DFT results

- Cd1 S2 Zn1 in #156, (11-20) plane strained biaxially by +4.5%: Stillinger-Weber (force field) volume 23.4 Å³ per atom
- SrLaAlO4 in I4mm: SevenNet-0 (machine-learned potential) volume 12.9 Å³ per atom
- Bi1 Hf2 K1 O6 in #38, P = 5 GPa: PET-OMAD-S (machine-learned potential) volume 13.5 Å³ per atom
- C4 Ge1 Si3 in #156, (0001) plane strained biaxially by +0.75%: PET-MAD-S 1.6 (machine-learned potential) volume 10.9 Å³ per atom
- Pb5 Se1 Te4 in #166, -4.5% strain applied along the [11-20] axis: LDA volume 30.5 Å³ per atom
- Ga1 In1 P1 Sb1 in #160, (0001) plane strained biaxially by +1.5%: GGA-PBEsol volume 27.5 Å³ per atom
- As1 I1 Mg2 in #160, +3% strain applied along the [11-20] axis: GGA-PBEsol volume 31.4 Å³ per atom
- Br1 Ni2 P1 in #160: GGA-PBE volume 18.4 Å³ per atom
- tetrataenite (NiFe): LDA volume 10.3 Å³ per atom; vs experiment: volume = 11.49 Å³/atom (diffraction)
- palladinite (palladium(II) oxide): GGA-PBE volume 13.0 Å³ per atom; vs experiment: volume = 12.23 Å³/atom (diffraction)
- PbSi5 in C2/m: GGA-PBEsol volume 22.7 Å³ per atom
- Ga4 S1 Se2 Te1 in #156, (0001) plane strained biaxially by -1.5%: PBE+D3(BJ) volume 24.6 Å³ per atom
- half-Heusler TiPtGe in F-43m, +2.4% uniaxial strain along [001]: LAK volume 18.1 Å³ per atom
- Hf1 O8 Ti1 Zr2 in #111: GGA-PBE volume 11.0 Å³ per atom
- magnesium sulphide in #156: r²SCAN volume 22.7 Å³ per atom; vs experiment: MgS (Fm-3m): volume = 17.61 Å³/atom (diffraction)
- Al1 Bi2 In1 in #216: PBE+D3(BJ) volume 35.6 Å³ per atom
- Ni3 Ru4 in #139: MACE-MPA-0 (machine-learned potential) volume 12.8 Å³ per atom
- cubic Laves phase CaAl2, (001) plane strained biaxially by +3%: GGA-PBEsol volume 21.8 Å³ per atom; vs experiment: unstrained CaAl2 (Fd-3m): volume = 21.49 Å³/atom (diffraction)
- Ni1 O3 P1 in #160: CHGNet 0.3.0 (machine-learned potential) (remark: doubtful: it relaxed to a cell whose proportions differ from the given one's by over 8%) volume 15.8 Å³ per atom
- As2 In3 Sb1 in #8, Cm atomic arrangement with 44% mixed pairs: r²SCAN volume 30.7 Å³ per atom
- As1 Au1 Bi1 F1 in #156: PBE+D3(BJ) (remark: doubtful: the cell's symmetry or starting geometry may have kept it from a lower structure) volume 24.0 Å³ per atom
- Mo2 Se7 Te1 W2 in #6: GFN1-xTB (tight binding) volume 19.4 Å³ per atom
- NbMo3As4 in Pm, -1% biaxial strain in the (001) plane: PET-MAD-S 1.6 (machine-learned potential) volume 16.6 Å³ per atom
- ZrMoTe8 in P422: GGA-PBE volume 31.2 Å³ per atom